DFT results

Within SevenNet-l3i5 (machine-learned potential), monoclinic NbTe2 is found to have a volume of 28.6 Å³ per atom. As measured, NbTe2 (C2/m) has a volume of 26.20 Å³/atom (diffraction).
Within vdW-DF, Al1 As6 Ga4 In1 (Pmm2, orthorhombic) is found to have a hole mass (harmonic mean over directions) of 0.106 m_e.
K2 O7 Pb1 Sn2 Sr1 (P3, trigonal) was studied in SevenNet-0 (machine-learned potential) (remark: without LO-TO splitting), where its highest zone-center phonon frequency equals 747 cm⁻¹.
Within DFT (PBEsol), Ag12 Al5 Sn1 (P-62m, hexagonal) is found to have a formation energy of -0.08 eV per atom.
Within rVV10, NbPt4Se8Te2 (P3m1) (at 2 GPa) is found to have a volume of 22.3 Å³ per atom.
Fe2AlB2 MAB phase was studied in DFT-LDA (remark: doubtful: it includes the strain energy of another functional's geometry), where its formation energy equals -0.49 eV per atom.
Within HSE06 hybrid DFT, B3 C1 Co2 Gd2 (P1, triclinic) (external pressure of 3 GPa) is found to have a volume of 13.3 Å³ per atom.
Li2 S4 Sc1 Y1 (P2/m, monoclinic) was studied in DFT (PBEsol), where its hole mass (harmonic mean over directions) equals 0.702 m_e, its shear modulus (Hill average) equals 36.76 GPa, its Young's modulus (Hill average) equals 90.69 GPa, its Poisson's ratio (Hill average) equals 0.234 and its longitudinal speed of sound in a polycrystal equals 5.844 km/s.
Within r2SCAN meta-GGA, F4 K2 O2 Te1 (I4/m, tetragonal) (using the Rb2TeO2F4 cell parameters) is found to have a mean distance to the nearest neighbour of 2.101 Å and a mean distance from the K site to its 8 nearest neighbours of 2.932 Å.
Al1 In3 Mo2 Sc1 (Cm, monoclinic) was studied in r2SCAN meta-GGA, where its density of states within about 0.4 eV of the Fermi level equals 0.525 states/eV per atom and its energy relative to the Fmm2 order equals 1.536 meV/atom.
Na2 S1 Se3 Ta2 (P3m1, trigonal) (ε_biax = -2% in the (0001) plane) was studied in HSE06 hybrid DFT, where its calculated smallest direct gap equals 1.787 eV, its hole mass (harmonic mean over directions) equals 0.449 m_e, its energy relative to the unstrained cell equals 9.735 meV/atom and its mean in-plane stress, positive in tension equals -3.999 GPa.
Within r2SCAN meta-GGA, Al1 In1 O3 (R3c, rhombohedral) is found to have a formation energy of -2.52 eV per atom.
cubic SnTiO3 (Pm-3m, cubic) (starting symmetry: Pmmm) was studied in DFT (PBEsol), where its energy relative to the P4mm structure equals 75.42 meV/atom.
Within LDA (VWN), Se2 Si1 (P-3m1, trigonal) (ε_biax = +1.5% in the (0001) plane) is found to have a mean electron effective mass of 0.31 electron masses.
ordered W0.25Mo0.75Se2 (P-6m2, hexagonal) (ε_biax = -2% in the (0001) plane) was studied in rev-vdW-DF2, where its calculated band gap equals 0.89 eV.
Within PBEsol+SOC, KU2Te6 (Immm) is found to have a density of states within about 0.2 eV of the Fermi level of 1.328 states/eV per atom, a largest spin moment on one atom of 1.597 μB and a largest orbital moment on one atom, in size of 2.306 μB.